Calculated properties

When tetragonal Sc5Ru4In [P4/mmm] is calculated with r²SCAN+SOC, the density of states within about 0.2 eV of the Fermi energy is 0.552 states/eV per atom.
When hexagonal LuScH2Br4 [P-62m] is calculated with SevenNet-l3i5+D3(BJ) (machine-learned potential), the bulk modulus B_0 is 37 GPa.
We ran LDA on HfTi4C4P [I4/mmm] and found that its density of states within about 0.2 eV of the Fermi energy is 0.254 states/eV per atom.
We ran PET-OMat-S (machine-learned potential) on tetragonal SrCrFeP2 [I-4m2] and found that its bulk modulus B_0 is 72 GPa.
When hexagonal V2MoCrN4 [P-6m2] (cell parameters taken from Ta2MoCrN4) is calculated with PBEsol, the density of states within about 0.2 eV of the Fermi energy is 0.571 states/eV per atom.
We ran PET-OMAD-S (machine-learned potential) on monoclinic MgHg2S3 [Cc] and found that its E_f is -0.59 eV per atom.
We ran rVV10 on orthorhombic ordered WS0.5Se1.5 [Pmm2] and found that its ρ is 8.514 g cm⁻³, its mean distance to the closest neighbouring atom is 2.527 Å, its a-axis lattice constant is 3.316 Å, its b lattice parameter is 13.04 Å, its cell parameter along the c axis is 5.741 Å and its mean W-site bond distance (CN = 6) is 2.540 Å.
Measurements on MoTe2 (P21/m) find a formation enthalpy of -84 kJ/mol (powder, 298.15 K, quoted from O'Hare and Hope). When monoclinic molybdenum(IV) telluride [C2/m] is calculated with rVV10, the E_f is -0.17 eV per atom.
We ran rVV10 on monoclinic PtWSe4 [C2/m] and found that its density of states within about 0.2 eV of the Fermi energy is 0.531 states/eV per atom.
We ran r²SCAN on Mn2Ge [P63/mmc] (spins ferromagnetic) (remark: doubtful: it includes the strain energy of another functional's geometry) and found that its E_f is -0.02 eV per atom.
When cubic LiBi [Pm-3m] is calculated with LDA, the E_f is -0.41 eV per atom.
We ran HSE06+D3 on triclinic C7H9NO2S [P1] (at 2 GPa) and found that its effective mass of electrons is 1.79 mₑ.
When trigonal Mg6Rh2Pt [P-3m1] ((0001) plane strained biaxially by +1%) is calculated with LDA, the density of states within about 0.2 eV of the Fermi energy is 0.306 states/eV per atom.
When monoclinic Bi2Ge2Se7 [C2/m] is calculated with MACE-MPA-0 (machine-learned potential), the arithmetic mean of the Voigt and Reuss shear moduli is 5.29 GPa, the VRH-averaged elastic modulus E is 13.68 GPa, the Poisson's ratio (Voigt–Reuss–Hill average) is 0.292, the longitudinal sound velocity v_l (polycrystalline) is 1.836 km/s, the v_t (polycrystal) is 0.994 km/s and the θ_D from the mean sound velocity is 104.6 K.
We ran mBJ on rhombohedral CdZn5S6 [R3] ([11-20] axis strained uniaxially by +4.5%) and found that its effective mass of electrons is 0.27 mₑ.
We ran r²SCAN on monoclinic Fe3CoPt2 [C2/m] and found that its bulk modulus B_0 is 200 GPa.
We ran r²SCAN+rVV10 on monoclinic Mg8TiSi3Se16 [Pm] (remark: doubtful: it includes the strain energy of another functional's geometry) and found that its E_f is -1.14 eV per atom.
We ran r²SCAN on CrNbN2 [Cm] (remark: doubtful: it includes the strain energy of another functional's geometry) and found that its E_f is -1.06 eV per atom.
In the lab, Cd0.25Zn0.75S (alloy, P63mc) shows a band gap of 3.2 eV (film, optical absorption). When tetragonal ordered Cd0.25Zn0.75S [I-42m] is calculated with r²SCANh, the calculated E_g^dir is 2.904 eV.
When orthorhombic La4PtSe3 [Cmmm] ([010] axis strained uniaxially by -1%) is calculated with v2-sregTM, the density of states within about 0.2 eV of the Fermi energy is 0.708 states/eV per atom.
When rhombohedral ZnSc2SnO6 [R3] is calculated with r²SCAN, the calculated energy gap is 3.71 eV.
We ran rev-vdW-DF2 on ZrSnSSe3 [Cm] (+1.6% biaxial strain in the (100) plane) and found that its density of states within about 0.2 eV of the Fermi energy is 0.287 states/eV per atom, its elastic strain energy is 3.976 meV per atom and its direction-averaged in-plane stress σ_ip (positive for tension) is 1.456 GPa.
When Au2GeS3 [Imm2] is calculated with MS-PBEl (remark: doubtful: it relaxed to a cell whose proportions differ from the given one's by over 8%), the density of states within about 0.2 eV of the Fermi energy is 0.158 states/eV per atom.
When orthorhombic La4RuMn3 [Pmm2] is calculated with PBEsol, the calculated energy gap is 0.00 eV.
When hexagonal NaScTe2 [P63/mmc] is calculated with LDA, the directionally averaged hole effective mass (harmonic mean) is 0.241 mₑ.
In the lab, unstrained MnCoGe (P63/mmc) shows a net moment of 0.927 μB/atom. We ran PBEsol on MnCoGe [P63/mmc] (-2.25% uniaxial strain along [11-20], other dimensions held) and found that its net magnetic moment μ is 0.91 μB per atom.
When LiRa2ReO6 [Fm-3m] is calculated with DSH, the calculated E_g^dir is 4.121 eV.
We ran LDA on WC-type niobium(III) nitride (under +3% shear between [0001] and [11-20]) and found that its density of states within about 0.2 eV of the Fermi energy is 0.133 states/eV per atom, its elastic strain energy is 7.347 meV per atom and its shear stress τ is 7.392 GPa.
We ran MS-B86bl on monoclinic TaW3S5Te3 [Pm] and found that its density of states within about 0.4 eV of the Fermi energy is 0.357 states/eV per atom.
When Pd3SeS5 [R3] (+2% biaxial strain in the (0001) plane) is calculated with r²SCAN+D3(BJ), the strain component in the direction normal to (0001) is -3.297 %.
When cubic LiNbRhGa [F-43m] is calculated with MACE-MPA-0 (machine-learned potential), the longitudinal sound velocity v_l (polycrystalline) is 6.126 km/s, the v_t (polycrystal) is 3.355 km/s and the θ_D from the mean sound velocity is 457.2 K.
Measurements on Mn3Ge (D0_22, I4/mmm) find a saturation moment per atom of 0.23 μB (298 K, composition Mn3.4Ge). When cubic Mn3Ge [Pm-3m] is calculated with WC, the net magnetic moment μ is 1.25 μB per atom.